Simulation summary

WC-type MoN (#187) was studied in PET-OMat-S (machine-learned potential), where its V/N equals 10.2 Å^3/atom. Experiment gives MoN (P63mc) a volume of 10.01 Å³/atom (diffraction).
InScRb2Br6 (#148) was studied in PET-OMAD-S (machine-learned potential), where its V/N equals 35.4 Å^3/atom.
Within r²SCAN, AgLaCaS3 (#11) is found to have a V/N of 23.5 Å^3/atom.
Pt3Rh (#123) was studied in SevenNet-l3i5 (machine-learned potential), where its V/N equals 15.5 Å^3/atom.
Al (#225) was studied in GGA-PBEsol, where its V/N equals 16.2 Å^3/atom. When it is measured, the volume is 16.60 Å³/atom (diffraction).
Within EAM (force field), Pt (#194) is found to have a V/N of 15.1 Å^3/atom. In the lab, Pt (Fm-3m) shows a volume of 15.08 Å³/atom (diffraction).
Within r²SCAN+D3(BJ), Ti3WSSe7 (#156) is found to have a V/N of 21.4 Å^3/atom.
Within LDA, Cd3S2Se (#71) (pressurized to 1.5 GPa) is found to have a V/N of 19.7 Å^3/atom.
Zr3Si5 (#189) was studied in MACE-MPA-0 (machine-learned potential), where its V/N equals 16.7 Å^3/atom.
Within r²SCAN, Pd3Ag (Cmmm) is found to have a V/N of 15.4 Å^3/atom.
Within MACE-MPA-0 (machine-learned potential), GaIn3N4 (#115) is found to have a V/N of 14.9 Å^3/atom.
V2TaN (#12) was studied in r²SCAN+rVV10, where its V/N equals 12.2 Å^3/atom.
Within r²SCAN, ZnLiAsO4 (#82) is found to have a V/N of 12.8 Å^3/atom.
YLiS2 (#164) was studied in PET-OMAD-S (machine-learned potential), where its V/N equals 20.0 Å^3/atom.
InCoPtSc (#216) was studied in GAM, where its V/N equals 17.1 Å^3/atom.
Cd2MgSeSTe (#8) (biaxial ε_∥ = +1%, (001) plane) was studied in HSE, where its V/N equals 29.1 Å^3/atom.
Sc4Ir2Pt (R-3m) was studied in r²SCAN+SOC, where its V/N equals 18.8 Å^3/atom.
Ga4In2NP4As (#1) was studied in MACE-MPA-0+D3(BJ) (machine-learned potential), where its V/N equals 20.4 Å^3/atom.
HfScYMgO6 (#146) (biaxial ε_∥ = -1.2%, (0001) plane) was studied in MACE-MPA-0+D3(BJ) (machine-learned potential), where its V/N equals 12.0 Å^3/atom.
PdV2BaO8 (#147) was studied in r²SCAN+D3(BJ)-ATM, where its V/N equals 13.9 Å^3/atom.
RbCsBr2 (#187) (superlattice with a 1 + 1 repeat) was studied in GGA-PBEsol, where its V/N equals 42.9 Å^3/atom.
Within r²SCAN+D3(BJ), SiBr4 (#121) is found to have a V/N of 34.0 Å^3/atom. Experiment gives SiBr4 (P21/c) a volume of 33.91 Å³/atom (147 K, diffraction).
Within LDA, TiTa2 (#139) is found to have a V/N of 16.7 Å^3/atom.
Within PET-MAD-S 1.6 (machine-learned potential), Si2CGe (P3m1) is found to have a V/N of 15.1 Å^3/atom.